perovskite strontium molybdate(IV) [Pm-3m, no. 221]
functional: DFT (LDA)
density of states N(E) averaged over approximately EF ± 0.2 eV: 0.363 states/eV per atom

Zr4InGa [C2/m, no. 12]
functional: SevenNet-0 (machine-learned potential)
remark: doubtful: it relaxed to a cell whose proportions differ from the given one's by over 8%
ΔEf: -0.32 eV/atom

Mn3Co2Ni7 [Pmmm, no. 47], under 12 GPa
functional: DFT (PBEsol)
lattice parameter a: 3.406 angstrom
b lattice parameter: 3.442 angstrom
lattice parameter c: 10.34 angstrom
mass per unit volume: 9.502 g/cm3
average distance from each atom to its closest neighbor: 2.415 angstrom
minimum first-shell distance around Mn: 2.407 angstrom

Ba2Zn7Ga [P-4m2]
functional: PET-OMat-S (machine-learned potential)
Hill-averaged shear modulus GH: 13.42 GPa
polycrystalline Young's modulus (Hill): 36.11 GPa
C11: 61.09 GPa
C12: 25.83 GPa
C13: 33.50 GPa
C33: 43.53 GPa

LaY3Ag2 [P4/mmm, no. 123], +3.6% axial strain in the [110] direction
functional: hybrid DFT (HSE06)
calculated E_gap: 0.00 eV

C3I3N3 [R-3c, no. 167]
functional: DD-r2SCANH
calculated E_gap: 5.07 eV

TiSnPtS6 [R3], +2% biaxial strain in the (0001) plane, other dimensions held
functional: HSE06+D3
conduction-band effective mass: 1.18 mₑ

CoNi2Ga [P4/mmm, no. 123], ε_biax = -3% in the (001) plane
functional: r2SCAN+SOC
density of states N(E) averaged over approximately EF ± 0.2 eV: 0.549 states/eV per atom
largest atomic spin magnetic moment: 1.728 μ_B
maximum absolute m_orb over all atomic sites: 0.075 μ_B

K3NaAu2As2 [Pm, no. 6], under 8 GPa
functional: PET-OMAD-S (machine-learned potential)
volume per atom: 22.1 Å3/atom

Cr3Rh4 [I4/mmm, no. 139], ε_biax = +3% in the (001) plane
functional: DFT (r2SCAN)
relative change in the (001) interplanar spacing: -3.077 %

Pd2Fe3Ni2 [R3m]
functional: DFT (PBEsol)
net spin moment: 1.45 μB per atom

CoPdAs [P4/nmm], on the lattice of CoCuAs
functional: SCAN
density of states N(E) averaged over approximately EF ± 0.2 eV: 0.299 states/eV per atom

GdCoPb5 [P4/mmm], +1% biaxial strain in the (001) plane
functional: hybrid DFT (HSE06)
calculated E_gap: 0.00 eV

Cd3HgZn4Se8 [R3m], at 3 GPa
functional: DFT (PBEsol)
volume per atom: 24.2 Å3/atom

Li2MgY3S6 [C2/m, no. 12], +2.25% [001]/[010] shear strain
functional: HSEsol
calculated E_gap: 0.00 eV

C18H10Cl2 [P-1, no. 2]
functional: DFT (LDA)
calculated E_gap: 1.12 eV

KAlO2 (potassium aluminate) [Pbca, no. 61], (001) plane strained biaxially by +1.6%, remaining dimensions unchanged
functional: DFT (PBEsol)
strain energy per atom: 3.137 meV/atom
avg. in-plane stress (+ = tension): 2.149 GPa

PtAu15 [P-6m2, no. 187]
functional: DFT (LDA)
remark: doubtful: it includes the strain energy of another functional's geometry
ΔEf: 0.04 eV/atom

Cd4PbTe5 [R-3m], at 3 GPa
functional: DFT (PBEsol)
volume per atom: 26.8 Å3/atom

PtCuNi2Al4 [Amm2, no. 38]
functional: DFT (r2SCAN)
ΔEf: -0.67 eV/atom

β-BaCu2S2, -0.75% axial strain in the [110] direction
functional: PBE0
calculated E_gap: 1.61 eV
lab value: unstrained BaCu2S2 (α, Pnma): band gap 2.3 eV

Ta2Cr [I4/mmm], +1% uniaxial strain along [110]
functional: DFT (r2SCAN)
volume per atom: 15.8 Å3/atom

Co3Pt3Cu [Cm]
functional: DFT (r2SCAN)
ΔEf: -0.07 eV/atom

InAlTe2 [Cm]
functional: hybrid DFT (HSE06)
mass per unit volume: 5.063 g/cm3
average distance from each atom to its closest neighbor: 2.768 angstrom
lattice parameter a: 6.898 angstrom
b lattice parameter: 12.68 angstrom
lattice parameter c: 6.866 angstrom
β (conventional cell): 119.9 deg

AgGaS2 [P3m1], +3% uniaxial strain along [11-20], other dimensions held
functional: DFT (r2SCAN)
reciprocal of the direction-averaged inverse hole effective mass: 0.590 mₑ
strain energy per atom: 4.936 meV/atom
uniaxial stress σ (positive in tension): 2.446 GPa

bcc iron, -2.4% strain along [111], no Poisson relaxation
functional: MVS
net spin moment: 2.60 μB per atom
lab value: unstrained Fe (α, bcc, Im-3m): saturation moment per atom 2.216 μB

Ga5As2Bi3 [I-4m2, no. 119]
functional: DFT (LDA)
remark: doubtful: it includes the strain energy of another functional's geometry
ΔEf: -0.05 eV/atom

InGa2BP4 [P-4m2, no. 115]
functional: hybrid DFT (HSE06)
calculated E_gap: 1.23 eV

PdIrNi2Ge2 [P-6m2, no. 187]
functional: hybrid DFT (HSE06)
ΔEf: -0.28 eV/atom

hexagonal tungsten carbide
functional: DFT (PBEsol)
volume per atom: 10.3 Å3/atom
lab value: volume 10.38 Å³/atom (diffraction)

Pb4GeS5 [I4, no. 79], (001) plane strained biaxially by -2.4%, remaining dimensions unchanged
functional: mTASK
calculated minimum direct band gap: 1.428 eV

Zr2PdMn3Al2 [P3m1, no. 156], ferromagnetic
functional: MS0
density of states N(E) averaged over approximately EF ± 0.2 eV: 0.463 states/eV per atom
spin polarisation near the Fermi level: -33.43 %
largest atomic spin magnetic moment: 3.786 μ_B